- GePb3SSe7, ultrathin sheet: PBE N(E) within ~0.2 eV of E_F 0.300 states/eV per atom
- MnO2 (Pnnm): LDA N(E) within ~0.2 eV of E_F 0.332 states/eV per atom, largest local spin magnetic moment μ_spin 2.046 Bohr magnetons [observed: MnO2 (P42/mnm): ordered moment = 2.34 μB (for Mn)]
- Gd4AgCoO8 (Cmmm): PBE+U formation enthalpy -2.68 eV per atom
- hexagonal calcium gold arsenide CaAuAs (P63/mmc, hexagonal), (10-10) biaxial strain, ε = +2%: vdW-DF-cx strain energy 5.886 meV atom⁻¹, mean biaxial stress (tension positive) 2.004 GPa
- rhombohedral Cl3Cr: rVV10 volume per atom 22.3 Å³ per atom [observed: Cl3Cr (P3212): volume = 22.60 Å³/atom (diffraction)]
- monoclinic ordered Ge0.1Si0.9 (Cm, monoclinic), +1% uniaxial strain parallel to [010]: PET-MAD-S 1.6 (machine-learned potential) volume per atom 20.5 Å³ per atom
- monoclinic palladium nickel silicide PdNi7Si8 (Cm, monoclinic), (001) biaxial strain, ε = -1%: PBEsol N(E) within ~0.4 eV of E_F 0.283 states/eV per atom, strain energy 2.364 meV atom⁻¹, mean biaxial stress (tension positive) -3.045 GPa
- HgSeSnTe, ultrathin sheet, +1.5% in-plane uniaxial strain perpendicular to the shortest lattice vector, other dimensions fixed: LDA calculated bandgap 0.00 eV
- wurtzite MgO (P63mc, hexagonal): SevenNet-0 (machine-learned potential) K_0 109 GPa [observed: MgO (Fm-3m): bulk modulus = 159.9 GPa]
- MoSTe (F-43m): PET-MAD-S 1.6 (machine-learned potential) volume per atom 22.5 Å³ per atom
- monoclinic platinum palladium iridium silicide PtPd2IrSi4 (Pm, monoclinic): PBE mean Ir-site bond distance (CN = 10) 2.649 angstrom
- orthorhombic PtSi: PET-OMAD-S (machine-learned potential) volume per atom 14.9 Å³ per atom [observed: volume = 14.95 Å³/atom (diffraction)]
- Pd2Ni6GeSi3 (Pm): SevenNet-l3i5 (machine-learned potential) (remark: without LO-TO splitting) top zone-centre optical mode 378 cm-1
- SnGe3S2Se2 (Pm): PBE0@PBE calculated bandgap 1.98 eV
- tetragonal Cd2O3SZn2 (P4/mmm, tetragonal): PBEsol density ρ 6.845 g/cm3, average nearest-neighbour interatomic distance 2.187 angstrom, cell length a 3.332 angstrom, lattice parameter c 9.518 angstrom, mean Zn-site bond distance (CN = 6) 2.364 angstrom
- Cs4PF (Pmn21), +4.5% biaxial strain in the (001) plane, other dimensions held: PBEsol average nearest-neighbour interatomic distance 3.096 angstrom, shortest P–neighbor distance in the first coordination shell 3.474 angstrom, maximum first-shell bond length around phosphorus 3.783 angstrom
- trigonal Bi3GeSbTe7 (P3m1, trigonal): rev-vdW-DF2 conduction-band effective mass 0.11 m_0
- NiFeSe2 (P-4m2): PBE (remark: not the ground state) N(E) within ~0.2 eV of E_F 0.823 states/eV per atom, avg. Fermi velocity v_F 2.454 10⁵ m/s, spin polarization near E_F 54.80 %, largest local spin magnetic moment μ_spin 1.477 Bohr magnetons
- tetragonal lead hafnium tin oxide Pb2HfSnO6 (P4mm, tetragonal), (001) biaxial strain, ε = -0.5%: PET-OMAD-S (machine-learned potential) volume per atom 13.8 Å³ per atom
- Sb2Fe4O9 (Cc): r2SCAN magnetic moment per atom 1.07 μB per atom
- hexagonal ordered VW0.5Mo0.5Se4 (P-6m2, hexagonal): rev-vdW-DF2 N(E) within ~0.4 eV of E_F 0.313 states/eV per atom, spin polarization near E_F -17.41 %, largest local spin magnetic moment μ_spin 0.827 Bohr magnetons
- trigonal intermetallic RuIrNi (P3m1, trigonal): PBEsol (remark: doubtful) largest local spin magnetic moment μ_spin 0.001 Bohr magnetons
- SnTe (R-3m), on the lattice of GeTe: PET-OMat-S (machine-learned potential) (remark: without LO-TO splitting) top zone-centre optical mode 84 cm-1 [observed: unstrained SnTe (rock salt, Fm-3m): zone-centre TO phonon = 3.2 meV (4 K)]
- hexagonal zinc indium aluminum oxide Zn4InAlO7 (P63/mmc, hexagonal): SevenNet-l3i5 (machine-learned potential) Voigt–Reuss–Hill shear modulus 49.28 GPa, modulus of elasticity (Hill average) 132.9 GPa, single-crystal elastic constant C11 210.7 GPa, single-crystal elastic constant C12 118.7 GPa, single-crystal elastic constant C13 102.0 GPa, single-crystal elastic constant C33 249.6 GPa